Calculated properties

Compound & Space group & Case & Functional & Remark & Result & experiment \\
\hline
ordered In$_{0.5}$GaAl$_{1.5}$As$_{2}$Bi & Cm & - & DFT-PBEsol & - & shear modulus (Hill average) 28.93 GPa; Young's modulus (Hill average) 73.96 GPa; highest zone-centre vibration of the computed cell 346.5 cm⁻¹; Poisson's ratio (Hill average) 0.278; longitudinal speed of sound in a polycrystal 4.130 km/s; transverse speed of sound in a polycrystal 2.288 km/s & - \\
Mg$_{2}$SnPbS$_{2}$Se$_{2}$ & Cm & -1% uniaxial strain along [001] & DFT-PBEsol & doubtful & mean electronic relative permittivity 11.02; long-wavelength refractive index (mean over directions) 3.319 & - \\
LiMgN3O6 & R3m & - & DFT-HSE06 & - & calculated smallest direct gap 4.213 eV & - \\
CF$_{4}$ phase II & - & - & r²SCAN+D4 & - & volume 12.6 Å³/atom & volume = 13.28 Å³/atom (diffraction) \\
Pb5Se4Te & R-3m & at 2 GPa & DFT-PBEsol & without LO-TO splitting & highest zone-center phonon 152 cm-1 & - \\
SrPd & Cmcm & - & DFT-HSE06 & - & calculated band gap 0.00 eV & - \\
ordered Y$_{2}$Se$_{0.5}$S$_{1.5}$Te & C2 & - & GLLB-SC & - & hole mass (harmonic mean over directions) 0.444 m_e & - \\
Si2S3O & C2 & +2% biaxial strain in the (010) plane & DFT-PBEsol & - & calculated band gap 3.18 eV & - \\